Simulation summary

[PBE+D4] Mg7La (P4/mmm), +1% biaxial strain in the (001) plane: volume = 25.4 Å³ per atom
[DFT (PBEsol)] rhombohedral magnesium nitride chloride (Mg2NCl) (R-3m, #166): volume = 13.8 Å³ per atom
[CHGNet 0.3.0 (machine-learned potential)] hexagonal ordered Ta0.5Nb0.5C (P-6, #174): volume = 12.3 Å³ per atom
[DFT-LDA] trigonal Ge2Sc2O5 (P-3m1, #164): volume = 12.5 Å³ per atom
[MACE-MPA-0 (machine-learned potential)] cubic TlCrF3 (Pm-3m, #221) (remark: doubtful: it relaxed to a cell whose proportions differ from the given one's by over 8%): volume = 15.9 Å³ per atom
[PET-OMat-S (machine-learned potential)] tetragonal LiAgCl2 (P4/mmm, #123): volume = 19.0 Å³ per atom
[PET-OMAD-S (machine-learned potential)] hexagonal LuAl3C3 (P6_3/mmc, #194): volume = 12.0 Å³ per atom
[PET-OMAD-S+D3(BJ) (machine-learned potential)] orthorhombic HfSn3O8 (Pmmm, #47), at 6 GPa: volume = 10.5 Å³ per atom
[r2SCAN+rVV10] L12 TiPd3 (Pm-3m, #221): volume = 14.7 Å³ per atom [experiment: volume 13.94 Å³/atom (diffraction)]
[EAM (force field)] Al (Fm-3m): volume = 16.6 Å³ per atom [experiment: volume 16.41 Å³/atom (diffraction)]
[DFT-LDA] WMoSTe3 (Imm2), -1% biaxial strain in the (010) plane: volume = 22.4 Å³ per atom
[DFT (PBEsol)] monoclinic In7GaPSb7 (Cm, #8): volume = 32.5 Å³ per atom